First-principles data

We ran DFT-PBE on alpha-MnTe (space group P63/mmc) (+0.5% uniaxial strain along [1-100]) and found that its calculated Eg is 0.00 eV. As measured, unstrained MnTe (NiAs type, P63/mmc) has an optical gap of 1.3 eV (bulk, p-d transition). When wurtzite GaN (space group P6₃mc, #186) (at the lattice parameters of AlN) is calculated with AM05, the calculated Eg is 2.55 eV. Experimentally, unstrained GaN (P63mc) has a band gap of 3.4 eV (bulk). When InSbSeTe2 (space group R3m) (+1.5% uniaxial strain along [1-100]) is calculated with LDA (VWN), the calculated Eg is 0.00 eV. We ran hybrid DFT (HSE06) on stannite-type Cu₂ZnSnSe₄ and found that its calculated Eg is 0.60 eV. Measurements on Cu2ZnSnSe4 (I-4) find a band gap of 1.05 eV (single crystal, electrolyte electroreflectance). We ran hybrid DFT (HSE06) on rhombohedral GaInO₃ (space group R3̄c, #167) and found that its calculated Eg is 3.11 eV. In the lab, GaInO3 (β-Ga2O3 type, C2/m) shows a band gap of 3.3 eV (approximate). When Ga5P3As2 (space group R3m) is calculated with DFT-PBE, the calculated Eg is 0.79 eV. Experimentally, GaAs0.4P0.6 (alloy, F-43m) has a band gap of 2.1 eV (300 K). When hexagonal ZnSiN₂ (space group P6̄m2, #187) is calculated with PW91, the calculated Eg is 0.00 eV. We ran PW91 on orthorhombic SiPBr (space group Ima2, #46) and found that its calculated Eg is 0.94 eV.